HSE06+D3 gives BaV₂O₈Se (Pnma) a lattice constant a of 13.845 Å, a b-axis lattice constant of 5.324 Å and a cell length c of 8.918 Å. In experiments on it, a = 13.929, b = 5.379, c = 8.985 Å (296 K, diffraction, on the paper's own axes).
revPBE+D3 gives spinel CdFe2O4 (Fd-3m) a lattice constant a of 8.752 Å. As measured, it has a = 8.69 Å (cF56).
RPBE gives CaTi2O4-type Cr₂MgO₄ a lattice constant a of 2.889 Å, a b-axis lattice constant of 9.638 Å and a cell length c of 9.846 Å. When Cr2MgO4 (Cmcm) is measured, a = 2.851, b = 9.489, c = 9.679 Å (powder, X-ray diffraction, on the paper's own axes).
r²SCAN+D3 predicts that Ba3NiSb2O9 (P63mc) has a lattice constant a of 5.777 Å and a cell length c of 14.297 Å. Measurements on it find a = 5.837, c = 14.392 Å (hexagonal elpasolite, X-ray diffraction).
r²SCANh gives rock-salt PrAs a lattice constant a of 6.093 Å. In experiments on it, a = 6.01 Å (NaCl type, 298 K).
vdW-DF3-opt2 predicts that α-IrV has a lattice constant a of 5.787 Å, a b-axis lattice constant of 6.710 Å and a cell length c of 2.795 Å. Experiment gives it a = 5.791, b = 6.756, c = 2.796 Å (diffraction, on the paper's own axes).
optB88-vdW gives BiTeI (P3m1) a lattice constant a of 4.404 Å and a cell length c of 6.972 Å. As measured, it has a = 4.339 Å.
vdW-DF2 gives La₅Si₃ (I4/mcm) a lattice constant a of 8.204 Å and a cell length c of 14.466 Å. Measurements on it find a = 7.953, c = 14.04 Å (Cr5B3 type).
DFT (LDA) predicts that FeLa₄Sb₂S₁₀ (Pbcm) has a lattice constant a of 14.798 Å, a b-axis lattice constant of 7.439 Å and a cell length c of 12.886 Å. As measured, it has a = 15.066, b = 7.59, c = 13.341 Å (293 K, diffraction, on the paper's own axes).
r²SCANh predicts that AgAsSe2 (R-3m) has a lattice constant a of 3.888 Å and a cell length c of 19.639 Å. In the lab, AgAsSe2 (R-3m) shows a = 3.915, c = 20.376 Å (diffraction).
optB88-vdW gives Zr5Sn3 (P63/mcm) a lattice constant a of 8.524 Å and a cell length c of 5.790 Å. When it is measured, a = 8.461 Å (Mn5Si3 type).
BEEF-vdW predicts that cubic NaClO₃ has a lattice constant a of 6.722 Å. Measurements on it find a = 6.577 Å.